Calculated properties

Q: What does MACE-MPA-0 (machine-learned potential) give for rhombohedral Zr4N3 in R3m?
A: The cell volume per atom is 14.1 Å³/atom.

Task: estimate the PET-OMat-S (machine-learned potential) result for cubic tin ditelluride in Pa-3 (-3% biaxial strain in the (111) plane).
Answer: cell volume per atom 36.3 Å³/atom

Q: What does GGA-PBEsol give for triclinic PdCo2Se4 in P1 (P1 order)?
A: The cell volume per atom is 16.7 Å³/atom.

Task: estimate the BEEF-vdW result for orthorhombic Al6PSb5 in Pmmm (at 1.5 GPa).
Answer: cell volume per atom 20.9 Å³/atom

Task: estimate the r²SCAN result for orthorhombic Ru3FeCa2Si2P2 in Ima2.
Answer: cell volume per atom 15.9 Å³/atom

Task: estimate the GGA-PBEsol result for trigonal Ni2LaMgAs2 in P-3m1.
Answer: cell volume per atom 16.9 Å³/atom

Q: What does vdW-DF give for Ag2MgS2 in P21/c?
A: The cell volume per atom is 21.9 Å³/atom.

Q: What does r²SCAN give for orthorhombic Ni7PtCoPd3 in Pmm2?
A: The cell volume per atom is 12.2 Å³/atom.

In experiments on As2O3 (P21/c), the volume is 16.25 Å³/atom (100 K, diffraction).
Q: What does GGA-PBEsol give for As2O3 in P63mc?
A: The cell volume per atom is 12.0 Å³/atom.

Task: estimate the GGA-PBEsol result for orthorhombic MnCr5 in Cmmm.
Answer: cell volume per atom 11.0 Å³/atom

Task: estimate the EAM (force field) result for orthorhombic CuCo6Ti5 in Immm (remark: doubtful: it relaxed to a cell whose proportions differ from the given one's by over 8%).
Answer: cell volume per atom 13.7 Å³/atom

Q: What does GGA-PBEsol give for rhombohedral NbCu3Se3Te in R3m?
A: The cell volume per atom is 22.7 Å³/atom.

Task: estimate the r²SCAN result for tetragonal SnCo2Fe in P4/mmm (-0.8% biaxial strain in the (001) plane).
Answer: cell volume per atom 13.3 Å³/atom

Experimentally, NiF2 (P42/mnm) has a volume of 11.11 Å³/atom (diffraction).
Task: estimate the BEEF-vdW result for PdF2-type nickel fluoride.
Answer: cell volume per atom 10.8 Å³/atom

Q: What does r²SCAN give for orthorhombic NiPt2Fe3Mn2 in Pmm2 (remark: not the ground state)?
A: The cell volume per atom is 13.6 Å³/atom.

Q: What does LDA give for orthorhombic Sn2PbS3 in Immm?
A: The cell volume per atom is 23.5 Å³/atom.